B2 MgAu [Pm-3m], Pd substituting for Au, 1 in 16 / PBE / density of states within about 0.4 eV of the Fermi energy: 0.282 states/eV per atom
CuPt-ordered Ga₂PAs [R3m, #160], Ga_P⁰ center, 28-atom supercell, referenced to the pure elements / PBEsol / formation enthalpy: 2.34 eV
ZnCdMgTe₃ [P3m1, #156], Cd_Te⁰ center (next to 3 Mg and 1 Zn), 24-atom supercell, referenced to the pure elements / LDA (remark: doubtful: it includes the strain energy of another functional's geometry) / formation enthalpy: 3.80 eV
Ti₂ZrHfO₈ [Cmm2, #35], Cl_O center (site 2 of 4), 1-in-16 replacement / LDA / cell length a: 6.552 Å / b-axis lattice constant: 6.888 Å / c-axis length: 6.216 Å / ⟨d⟩ from the doped site to its 3 NNs: 2.445 Å / per-atom volume change ΔV/V_0: 4.552 %
SnPbSeTe [R3m, #160] / PBE / cell length a: 4.463 Å / c-axis length: 21.96 Å / density ρ: 7.003 g/cm3 / avg. NN distance r_NN: 3.095 Å / separation of the closest pair of atoms: 3.058 Å
face-centered cubic silver / SCC-DFTB (tight binding) / average volume per atom: 19.3 Å³ per atom [measured: volume = 16.87 Å³/atom (diffraction)]
AlInAsP [Pmm2, #25], Va_As⁰ center, 32-atom supercell, referenced to the pure elements / PBEsol / formation enthalpy: 2.94 eV
AlInMgO₄ [R3m, #160], In_Mg⁰ center, 28-atom supercell, referenced to the pure elements / PBEsol / formation enthalpy: 4.30 eV
cuprite cuprous oxide / PBEsol / enthalpy of formation: -0.41 eV atom⁻¹ [measured: formation enthalpy = -40 kcal/mol]
WTaSi₄ (010) surface [Cmmm, #65], 11.9 Å thick / r2SCAN / electron work function: 4.36 eV
ZnCd₃Se₄ [Cm, #8] / PET-OMAD-S+D3(BJ) (machine-learned potential) / Voigt–Reuss–Hill shear modulus: 15.59 GPa / Young's modulus (Voigt–Reuss–Hill average): 42.91 GPa / Poisson's ratio (Hill): 0.376 / longitudinal wave speed c_L in a polycrystal: 3.683 km/s / transverse acoustic velocity v_T in polycrystalline form: 1.641 km/s / Debye temperature (elastic): 186.7 K
HfZrC2 [P4/mmm], (110) surface, 9.3 Å film / PBEsol / electron work function: 4.10 eV